Simulation summary

HfTi3 (Imm2) was studied in PBEsol, where its mass per unit volume equals 7.457 g/cm^3, its ⟨dNN⟩ equals 2.882 Å, its cell parameter a equals 2.987 Å, its length of lattice vector b equals 9.377 Å, its lattice constant c equals 5.120 Å and its average bond length from Hf to its 12 closest atoms equals 2.944 Å.

monoclinic InGaBAl₃N₆ (Cm) was studied in PBE, where its mass per unit volume equals 4.617 g/cm^3, its ⟨dNN⟩ equals 1.815 Å, its cell parameter a equals 16.26 Å, its length of lattice vector b equals 3.126 Å, its lattice constant c equals 5.098 Å and its conventional unit-cell parameter β equals 90.34 degrees.

cubic Zn₄Li₄As₃P (P-43m) was studied in LDA, where its mass per unit volume equals 4.761 g/cm^3, its ⟨dNN⟩ equals 2.466 Å, its cell parameter a equals 5.750 Å, its average bond length from P to its 8 closest atoms equals 2.457 Å and its average bond length from As to its 8 closest atoms equals 2.501 Å.

cubic Cu₄Sc₃Y (Im-3m) was studied in PBEsol, where its mass per unit volume equals 5.695 g/cm^3, its ⟨dNN⟩ equals 2.829 Å, its cell parameter a equals 6.532 Å, its average bond length from Y to its 8 closest atoms equals 2.829 Å and its average bond length from Sc to its 8 closest atoms equals 2.829 Å.

Within PBEsol, monoclinic Ca₂SrBaF₈ (P2/m) is found to have a mass per unit volume of 4.087 g/cm^3, a ⟨dNN⟩ of 2.387 Å, a cell parameter a of 6.967 Å, a length of lattice vector b of 4.033 Å, a lattice constant c of 7.024 Å and a conventional unit-cell parameter β of 109.8 degrees.

tetragonal PbSnSi₂Ge₄ (I-4) was studied in r2SCAN, where its mass per unit volume equals 5.538 g/cm^3, its ⟨dNN⟩ equals 2.478 Å, its cell parameter a equals 5.885 Å, its lattice constant c equals 11.65 Å, its average bond length from Si to its 4 closest atoms equals 2.414 Å and its average bond length from Pb to its 4 closest atoms equals 2.707 Å.

hexagonal BiBaNa (P-62m) was studied in PBEsol, where its mass per unit volume equals 5.704 g/cm^3, its ⟨dNN⟩ equals 3.386 Å, its cell parameter a equals 8.551 Å, its lattice constant c equals 5.094 Å and its average bond length from Bi to its 9 closest atoms equals 3.469 Å. Experiment gives it a = 8.591, c = 5.091 Å (diffraction).

Within r2SCAN, GaAl3InSb5 (Cm) is found to have a mass per unit volume of 4.768 g/cm^3, a ⟨dNN⟩ of 2.683 Å, a cell parameter a of 22.94 Å, a length of lattice vector b of 4.417 Å, a lattice constant c of 6.246 Å and a conventional unit-cell parameter β of 105.8 degrees.

Within PBEsol, monoclinic SnSiO₄ (Pc) is found to have a mass per unit volume of 3.721 g/cm^3, a ⟨dNN⟩ of 1.740 Å, a cell parameter a of 5.496 Å, a length of lattice vector b of 8.061 Å, a lattice constant c of 4.247 Å and a conventional unit-cell parameter β of 90.75 degrees.

Within r2SCAN, M'-LuTaO4 (P2/c) is found to have a mass per unit volume of 9.771 g/cm^3, a ⟨dNN⟩ of 1.965 Å, a cell parameter a of 5.054 Å, a length of lattice vector b of 5.427 Å, a lattice constant c of 5.233 Å and a conventional unit-cell parameter β of 96.06 degrees. In the lab, it shows a = 5.237, b = 5.424, c = 5.058 Å (M'-type fergusonite, P2/a, ceramic, P2/a setting, powder XRD, on the paper's own axes). In the lab, LuTaO4 (phase not stated) shows a density of 9.75 g/cm³.

Within r2SCAN, monoclinic SnTi₂HfY₄O₁₄ (C2/m) is found to have a mass per unit volume of 5.969 g/cm^3, a ⟨dNN⟩ of 2.049 Å, a cell parameter a of 12.56 Å, a length of lattice vector b of 7.263 Å, a lattice constant c of 7.255 Å and a conventional unit-cell parameter β of 125.1 degrees.

Within PBE, gamma-Si3N4 (Fd-3m) is found to have a mass per unit volume of 3.943 g/cm^3, a ⟨dNN⟩ of 1.817 Å, a cell parameter a of 7.789 Å and an average bond length from Si to its 4 closest atoms of 1.856 Å. Measurements on Si3N4 (Fd-3m) find a density of 4.03 g/cm³ (γ, spinel) and a = 7.738 Å (spinel-type high-pressure modification).

Ta3Nb3As5P (Cm) was studied in r2SCAN, where its mass per unit volume equals 9.868 g/cm^3, its ⟨dNN⟩ equals 2.588 Å, its cell parameter a equals 12.20 Å, its length of lattice vector b equals 3.419 Å, its lattice constant c equals 10.32 Å and its conventional unit-cell parameter β equals 106.4 degrees.

Cs4SnPb3I12 (Pm) was studied in PBE, where its mass per unit volume equals 4.815 g/cm^3, its ⟨dNN⟩ equals 3.352 Å, its cell parameter a equals 10.89 Å, its length of lattice vector b equals 4.872 Å, its lattice constant c equals 18.16 Å and its conventional unit-cell parameter β equals 90.15 degrees.

Within PBE, rhombohedral GaScO₃ (R3c) is found to have a mass per unit volume of 4.929 g/cm^3, a ⟨dNN⟩ of 1.976 Å, an average bond length from Sc to its 6 closest atoms of 2.129 Å and an average bond length from Ga to its 6 closest atoms of 2.050 Å.

tetragonal Zn₂Li₂AsP (P-4m2) was studied in PBEsol, where its mass per unit volume equals 4.315 g/cm^3, its ⟨dNN⟩ equals 2.486 Å, its average bond length from P to its 8 closest atoms equals 2.481 Å and its average bond length from As to its 8 closest atoms equals 2.523 Å.

orthorhombic AuAg₃Cs₄O₄ (Fmm2) was studied in PBEsol, where its mass per unit volume equals 5.894 g/cm^3, its ⟨dNN⟩ equals 2.328 Å, its cell parameter a equals 6.138 Å, its length of lattice vector b equals 14.19 Å, its lattice constant c equals 14.45 Å and its average bond length from Au to its 2 closest atoms equals 2.012 Å.

triclinic SnCs₄GeI₇Cl₅ (P1) was studied in r2SCAN, where its mass per unit volume equals 4.075 g/cm^3, its ⟨dNN⟩ equals 2.844 Å, its cell parameter a equals 7.914 Å, its length of lattice vector b equals 8.033 Å, its lattice constant c equals 13.68 Å and its avg. NN distance (Cl) equals 2.398 Å.

rhombohedral Ge₄TeS₃ (R3m) was studied in PBE, where its mass per unit volume equals 4.383 g/cm^3, its ⟨dNN⟩ equals 2.510 Å, its cell parameter a equals 7.226 Å, its lattice constant c equals 12.93 Å, its average bond length from Te to its 3 closest atoms equals 2.944 Å and its average bond length from S to its 3 closest atoms equals 2.457 Å.

Within PBEsol, Cu8O2SeS (F-43m) is found to have a mass per unit volume of 5.523 g/cm^3, a ⟨dNN⟩ of 1.889 Å, a cell parameter a of 9.219 Å, an average bond length from S to its 4 closest atoms of 2.130 Å and an average bond length from Se to its 4 closest atoms of 2.182 Å.

Within PBEsol, monoclinic TiHfO₄ (P2/c) is found to have a mass per unit volume of 6.333 g/cm^3, a ⟨dNN⟩ of 1.949 Å, a cell parameter a of 5.480 Å, a length of lattice vector b of 5.493 Å, a lattice constant c of 5.739 Å and a conventional unit-cell parameter β of 118.2 degrees. Experimentally, TiHfO4 (Pbcn) has a density of 7.21 g/cm³.

monoclinic Sb₈S₆TeSe₅ (Pm) was studied in r²SCAN+D3(BJ), where its mass per unit volume equals 5.288 g/cm^3, its ⟨dNN⟩ equals 2.586 Å, its cell parameter a equals 11.39 Å, its length of lattice vector b equals 3.933 Å, its lattice constant c equals 11.83 Å and its conventional unit-cell parameter β equals 90.31 degrees.

Within PBE+D3(BJ), orthorhombic Al₂B₂N₂SbAs (Pmm2) is found to have a mass per unit volume of 3.808 g/cm^3, a ⟨dNN⟩ of 1.917 Å, an average bond length from As to its 3 closest atoms of 1.869 Å and an average bond length from Sb to its 3 closest atoms of 2.016 Å.

Within PBE, trigonal InAl₇N₈ (P3m1) is found to have a mass per unit volume of 3.842 g/cm^3, a ⟨dNN⟩ of 1.915 Å, a cell parameter a of 6.365 Å, a lattice constant c of 5.121 Å, an average bond length from In to its 4 closest atoms of 2.120 Å and an average bond length from Al to its 4 closest atoms of 1.917 Å.

Within PBE, monoclinic Sn₃SiO₈ (C2) is found to have a mass per unit volume of 3.978 g/cm^3, a ⟨dNN⟩ of 1.834 Å, a cell parameter a of 7.247 Å, a length of lattice vector b of 7.245 Å, a lattice constant c of 8.145 Å and a conventional unit-cell parameter β of 90.51 degrees.

tetragonal BaSi₂ (I4₁/amd) was studied in PBEsol, where its mass per unit volume equals 4.324 g/cm^3, its ⟨dNN⟩ equals 2.657 Å, its cell parameter a equals 4.597 Å, its lattice constant c equals 14.07 Å and its average bond length from Si to its 3 closest atoms equals 2.502 Å. In the lab, BaSi2 (orthorhombic BaSi2 type, Pnma) shows a density of 3.54 g/cm³.

monoclinic In₄N₃BrCl₂ (Cm) was studied in PBEsol, where its mass per unit volume equals 5.077 g/cm^3, its ⟨dNN⟩ equals 2.224 Å, its cell parameter a equals 14.47 Å, its length of lattice vector b equals 3.791 Å, its lattice constant c equals 8.025 Å and its conventional unit-cell parameter β equals 104.4 degrees.

Within r2SCAN, cubic Pb₄TeSe₃ (Pm-3m) is found to have a mass per unit volume of 7.998 g/cm^3, a ⟨dNN⟩ of 3.140 Å, a cell parameter a of 6.281 Å, an average bond length from Te to its 6 closest atoms of 3.140 Å and an average bond length from Se to its 6 closest atoms of 3.140 Å.

Within PBE, monoclinic SiGe₃O₈ (C2) is found to have a mass per unit volume of 3.333 g/cm^3, a ⟨dNN⟩ of 1.710 Å, a cell parameter a of 7.197 Å, a length of lattice vector b of 7.189 Å, a lattice constant c of 7.201 Å and a conventional unit-cell parameter β of 90.09 degrees.

rhombohedral In₂AlScO₆ (R3) was studied in PBEsol, where its mass per unit volume equals 5.876 g/cm^3, its ⟨dNN⟩ equals 1.985 Å, its cell parameter a equals 5.275 Å, its lattice constant c equals 13.99 Å, its average bond length from Al to its 6 closest atoms equals 1.944 Å and its average bond length from In to its 6 closest atoms equals 2.200 Å.

tetragonal Ru₂CaSrO₆ (I-42m) was studied in PBEsol, where its mass per unit volume equals 6.122 g/cm^3, its ⟨dNN⟩ equals 2.065 Å, its cell parameter a equals 5.420 Å, its lattice constant c equals 7.863 Å, its average bond length from Sr to its 12 closest atoms equals 2.752 Å and its average bond length from Ca to its 12 closest atoms equals 2.743 Å.

triclinic ZnMgNa₄Si₂O₈ (P1) was studied in r2SCAN, where its mass per unit volume equals 3.038 g/cm^3, its ⟨dNN⟩ equals 1.834 Å, its cell parameter a equals 5.235 Å, its length of lattice vector b equals 5.468 Å, its lattice constant c equals 6.986 Å and its average bond length from Mg to its 4 closest atoms equals 1.943 Å.